First-principles data

hexagonal HfRuGa (P-62m, hexagonal); r²SCAN; incompressibility: 191 GPa
TaNi4P2 (P42/mnm); r2SCAN+rVV10; volumetric mass density: 9.93 g/cm^3; formation energy with respect to competing phases: 0 meV atom⁻¹; cohesive energy: 5.63 eV atom⁻¹; Fermi-level density of states: 0.61 per eV per atom
orthorhombic ScSbTe3 (Pnma, orthorhombic); Meep, on r2SCAN+rVV10 with the gap of HSE06; wire grid polarizer contrast ratio at 193 nm: 11.6 dB; wire-grid polarizer transmittance at 193 nm: 23 %
anticotunnite Mg2Si; r²SCAN; E_form: -0.1 eV atom⁻¹; vs experiment: Mg2Si (Fm-3m): formation enthalpy = -67 kJ/mol
spinel ZnMn2O4; r2SCAN+U; Λ_50 (r2SCAN+U phonon BTE, 300 K): 125.2 nm; four-phonon contribution to the total scattering rate of heat-carrying phonons at room temperature (BTE, r2SCAN+U): 4.9 %
tetragonal Be2PbSiP4 (101) surface (I-4, tetragonal); r²SCAN (remark: may be polar); surface formation energy: 0.9 J/m²
triclinic NbSe4 (P-1, triclinic); Boltzmann equation in r2SCAN+rVV10 (remark: without scattering by electrons); ratio of maximum to minimum directional lattice thermal conductivity at room temperature from the Boltzmann transport equation with the r2SCAN functional: 12.70; worst-direction phonon thermal conductivity k_ph at room temperature (Boltzmann transport, r2SCAN): 0.97 W/(m·K); κ_l,avg (300 K, phonon BTE, r2SCAN): 5.01 W/(m·K)
trigonal La2GdO3 (P-3m1, trigonal); r²SCAN; net magnetic moment μ: 0.0 μB/atom
Ti5Al2C3 (R-3m); r²SCAN; electron-phonon resistivity at room temperature along the direction of highest conductivity: 11.12 micro-ohm cm
B20 RuGe (P213, cubic); HSE06, harmonic; harmonic ZPVE at the HSE06 level: 38.2 meV atom⁻¹; HSE06 frequency of the lowest cell-doubling zone-boundary mode (imaginary modes shown as negative): 104 cm⁻¹; highest phonon wavenumber from the HSE06 hybrid functional: 329 cm⁻¹; HSE06-calculated mean force constant of the germanium sublattice: 205 N/m; germanium phonon band centre (HSE06 hybrid functional): 207 cm⁻¹
orthorhombic HfSnO4 (Cmmm, orthorhombic); DD-r2SCANH with spin-orbit coupling; calculated band gap: 5.2 eV
tetragonal W2Si (101) surface (I4/mcm, tetragonal); r2SCAN+rVV10; surface formation energy: 3.0 J/m²
tetragonal AgAl3As2Te2 (P-4m2, tetragonal); r2SCAN+rVV10; thermal-conductivity-weighted median phonon mean free path at room temperature from r2SCAN BTE calculations: 15.3 nm; τ_4ph⁻¹/τ_tot⁻¹ for heat-carrying modes (r2SCAN-BTE, T = 300 K): 20.7 %
monoclinic Ca3Mo2O9 (C2/c, monoclinic); HSE06; clamped-ion dielectric permittivity ε(∞): 4.18; lowest zone-centre optical mode frequency: -64 cm⁻¹; highest phonon frequency at Γ with the non-analytical term correction: 918 cm⁻¹
orthorhombic Na3TlO2 (Pnma, orthorhombic); r²SCAN; volumetric mass density: 4.97 g/cm^3; formation energy with respect to competing phases: -31 meV atom⁻¹; cohesive energy: 3.08 eV atom⁻¹
orthorhombic Zr3CBi (Cmcm, orthorhombic); r²SCAN; incompressibility: 125 GPa